Simulation summary

[DFT-PBEsol] hexagonal La3Rh2Ga3 (P-62m): volume = 22 A^3/atom
[r2SCAN+D3(BJ)] tetragonal Y4Ga2O (I4/mmm): volume = 23 A^3/atom
[PET-OMAD-S (machine-learned potential)] orthorhombic TaW3Al12 (Immm): volume = 15 A^3/atom
[DFT-PBEsol] Th3P4-type Zr3N4: volume = 11 A^3/atom; vs measured: volume = 10.94 Å³/atom (diffraction)
[DFT-PBEsol] tetragonal BaCrO4 (I4_1/a): volume = 15 A^3/atom; vs measured: BaCrO4 (Pnma): volume = 15.38 Å³/atom (diffraction)
[PET-MAD-S 1.6 (machine-learned potential)] SiCN2 (Pmn21): volume = 9 A^3/atom
[DFT-PBEsol] Ti2CoGa (P4/mmm): volume = 14 A^3/atom
[DFT-HSE06] Mg2PdAu3Zn10 (Cm): volume = 16 A^3/atom
[DFT-r2SCAN] SiGe (P21/m): volume = 21 A^3/atom
[DFT-PBEsol] tetragonal NdFe2Si2 (I4/mmm): volume = 15 A^3/atom
[SOGGA] monoclinic CsRbNa2Zn2S4 (C2): volume = 25 A^3/atom
[SevenNet-l3i5 (machine-learned potential)] orthorhombic Pr2Ni2ON3 (Fmmm) (remark: doubtful: it relaxed to a cell whose proportions differ from the given one's by over 8%): volume = 13 A^3/atom